Crystal; Symmetry; Theory; Result; observed
kesterite-type Cu2ZnSiSe4; -; a calculation of effective masses (r²SCAN on HSE06's structure, without spin-orbit coupling); "mh* along the lightest direction 0.90 m0; effective hole mass mh* along the direction of largest mass 1.08 m0; splitting between the top two valence bands at the VBM 0.08 eV; minimum interband spacing to the next-higher band over near-edge electron states 0.92 eV; smallest separation ΔE_min to the next band for near-edge hole states 0.01 eV; larger of the average electron and hole effective masses in r2SCAN 1.01 m0"; -
Ba2Si; Pnma; a calculation of effective masses (r²SCAN on HSE06's structure, without spin-orbit coupling); "mh* along the lightest direction 0.22 m0; effective hole mass mh* along the direction of largest mass 1.22 m0; splitting between the top two valence bands at the VBM 0.29 eV; minimum interband spacing to the next-higher band over near-edge electron states 0.58 eV; smallest separation ΔE_min to the next band for near-edge hole states 0.19 eV; abs(Ec↑ − Ec↓) 0.00 eV"; -
AgNbO3; R-3; a calculation of effective masses (r²SCAN on PBE0's structure, without spin-orbit coupling); "mh* along the lightest direction 2.05 m0; effective hole mass mh* along the direction of largest mass 3.82 m0; m*_DOS,h 10.13 m0; splitting between the top two valence bands at the VBM 0.16 eV; smallest separation ΔE_min to the next band for near-edge hole states 0.00 eV"; -
LaIn3O6; R3, #146; a calculation of effective masses (r²SCAN on HSE06's structure, without spin-orbit coupling); "mh* along the lightest direction 2.46 m0; effective hole mass mh* along the direction of largest mass 11.98 m0; splitting between the top two valence bands at the VBM 0.25 eV; minimum interband spacing to the next-higher band over near-edge electron states 3.01 eV; smallest separation ΔE_min to the next band for near-edge hole states 0.09 eV"; -
SbAsO4; P21/m; a calculation of effective masses (r²SCAN on HSE06's structure, without spin-orbit coupling); "mh* along the lightest direction 0.45 m0; effective hole mass mh* along the direction of largest mass 5.36 m0; splitting between the top two valence bands at the VBM 0.04 eV; minimum interband spacing to the next-higher band over near-edge electron states 0.00 eV; smallest separation ΔE_min to the next band for near-edge hole states 0.00 eV"; -
calcite-type InBO3; R-3c, #167; a calculation of effective masses (r²SCAN on HSE06's structure, without spin-orbit coupling); "mh* along the lightest direction 1.37 m0; effective hole mass mh* along the direction of largest mass 4.02 m0; splitting between the top two valence bands at the VBM 0.59 eV; minimum interband spacing to the next-higher band over near-edge electron states 3.38 eV; smallest separation ΔE_min to the next band for near-edge hole states 0.18 eV"; -
Ba6CdSn3Nb2O18; I4mm; r²SCAN; "mh* along the lightest direction 0.49 m0; m*_DOS,h 2.23 m0; splitting between the top two valence bands at the VBM 0.64 eV; smallest separation ΔE_min to the next band for near-edge hole states 0.52 eV; energy separation between the VBM and the opposite-spin valence band edge 0.00 eV"; -
gamma-CuCl; -; a calculation of effective masses (r²SCAN on HSE06's structure, without spin-orbit coupling); "mh* along the lightest direction 1.92 m0; effective hole mass mh* along the direction of largest mass 1.92 m0; splitting between the top two valence bands at the VBM 0.00 eV; minimum interband spacing to the next-higher band over near-edge electron states 5.00 eV; smallest separation ΔE_min to the next band for near-edge hole states 0.00 eV; larger of the average electron and hole effective masses in r2SCAN 1.92 m0"; hole mass 2 m_e (experimental value from a literature table)
Li2BeSbH; P3m1; a calculation of effective masses (r²SCAN on HSE06's structure, without spin-orbit coupling); "mh* along the lightest direction 0.23 m0; effective hole mass mh* along the direction of largest mass 10.68 m0; splitting between the top two valence bands at the VBM 0.00 eV; minimum interband spacing to the next-higher band over near-edge electron states 3.49 eV; smallest separation ΔE_min to the next band for near-edge hole states 0.00 eV"; -
SbSeI; Pnma, #62; a calculation of effective masses (r²SCAN on HSE06+D3's structure, without spin-orbit coupling); "mh* along the lightest direction 0.75 m0; effective hole mass mh* along the direction of largest mass 1.22 m0; splitting between the top two valence bands at the VBM 0.08 eV; minimum interband spacing to the next-higher band over near-edge electron states 0.00 eV; smallest separation ΔE_min to the next band for near-edge hole states 0.00 eV; larger of the average electron and hole effective masses in r2SCAN 0.94 m0"; -
ZrGeTe3Se; P21/m, #11; r²SCAN; "mh* along the lightest direction 0.23 m0; effective hole mass mh* along the direction of largest mass 5.95 m0; m*_DOS,h 1.01 m0; splitting between the top two valence bands at the VBM 0.22 eV; smallest separation ΔE_min to the next band for near-edge hole states 0.07 eV; energy separation between the VBM and the opposite-spin valence band edge 0.00 eV"; -
HfSe2S; P21/m, #11; a calculation of effective masses (r²SCAN on HSE06+D3's structure, without spin-orbit coupling); "mh* along the lightest direction 0.40 m0; effective hole mass mh* along the direction of largest mass 8.47 m0; splitting between the top two valence bands at the VBM 0.18 eV; minimum interband spacing to the next-higher band over near-edge electron states 0.12 eV; smallest separation ΔE_min to the next band for near-edge hole states 0.03 eV; abs(Ec↑ − Ec↓) 0.00 eV"; -
Cd2TiO4; Pbam, #55; a calculation of effective masses (r²SCAN on HSE06's structure, without spin-orbit coupling); "mh* along the lightest direction 0.73 m0; effective hole mass mh* along the direction of largest mass 2.17 m0; splitting between the top two valence bands at the VBM 0.26 eV; minimum interband spacing to the next-higher band over near-edge electron states 0.66 eV; smallest separation ΔE_min to the next band for near-edge hole states 0.15 eV"; -
Na2CaSbH; P4/mmm, #123; a calculation of effective masses (r²SCAN on HSE06's structure, without spin-orbit coupling); "mh* along the lightest direction 0.35 m0; effective hole mass mh* along the direction of largest mass 0.61 m0; splitting between the top two valence bands at the VBM 2.24 eV; minimum interband spacing to the next-higher band over near-edge electron states 0.00 eV; smallest separation ΔE_min to the next band for near-edge hole states 0.00 eV"; -
ScGeTe3; R-3; r²SCAN+D4; "mh* along the lightest direction 0.30 m0; effective hole mass mh* along the direction of largest mass 6.80 m0; splitting between the top two valence bands at the VBM 0.00 eV; conduction-band complexity factor 8.5"; -
Ba2SrAsN; Cmcm, #63; a calculation of effective masses (r²SCAN on HSE06's structure, without spin-orbit coupling); "mh* along the lightest direction 0.19 m0; effective hole mass mh* along the direction of largest mass 0.63 m0; splitting between the top two valence bands at the VBM 0.20 eV; minimum interband spacing to the next-higher band over near-edge electron states 0.10 eV; smallest separation ΔE_min to the next band for near-edge hole states 0.14 eV; larger of the average electron and hole effective masses in r2SCAN 0.40 m0"; -